Compound & Space group & Case & Method & Remark & Result & lab value \\
\hline
MgCdSSe & P3m1 & Ag substituting for Mg (next to 4 Se), 1 in 8 & HSE06 hybrid DFT & - & calculated maximum gap around the Fermi energy 1.861 eV; calculated highest occupied to lowest unoccupied eigenvalue gap 0.000 eV; maximum atom-resolved spin moment 0.174 Bohr magnetons & - \\
K2MnI5 & I4mm & (100) surface, 4.2 Å film & TM & - & IP 5.70 eV & - \\
Ti$_{5}$Se$_{4}$ & I4/m, #87 & Sr on the Ti site (Sr$_\text{Ti}$) (12-fold site), 1 out of 15 & GGA-PBEsol & - & DOS near E$_{F}$ (about ±0.4 eV) 0.834 states/eV per atom & - \\
ordered MgGe$_{0.5}$Si$_{0.5}$N$_{2}$ & Pmn2$_{1}$, #31 & In on the Si site (In$_\text{Si}$), 1 out of 4 & BEEF-vdW & - & net spin magnetic moment per cell 0.999 Bohr magnetons; maximum atom-resolved spin moment 0.143 Bohr magnetons & - \\
ordered Hf$_{0.75}$Zr$_{0.25}$IrSb & P-42m, #111 & - & vdW-DF3-opt2 & - & DOS near E$_{F}$ (about ±0.4 eV) 0.349 states/eV per atom; enthalpy of mixing ΔH$_{mix}$ from the P-42m end members HfIrSb and ZrIrSb 13.89 meV atom⁻¹ & - \\
V$_{3}$S$_{2}$ & - & Ti on the vanadium site (Ti$_\text{V}$) (13-fold site) in a sheet, 16.7% Ti doping & r2SCAN meta-GGA & - & DOS near E$_{F}$ (about ±0.4 eV) 0.666 states/eV per atom & - \\
Sn$_{3}$Si$_{4}$C$_{3}$ & P1, #1 & neutral vacant Si site (Vac$_\text{Si}$) (site 3 of 4), 30-atom cell, μ$_{i}$ = μ$_{i}$(pure element) & AM05 & doubtful: it includes the strain energy of another functional's geometry & formation energy E$_{f}$ 0.04 eV & - \\
IrSi (1 0 0) & P2$_{1}$/c, #14 & film thickness 16.8 Å & GGA-PBEsol & - & WF 5.03 eV & IrSi (Pnma): work function = 5.08 eV (photoemission in UHV) \\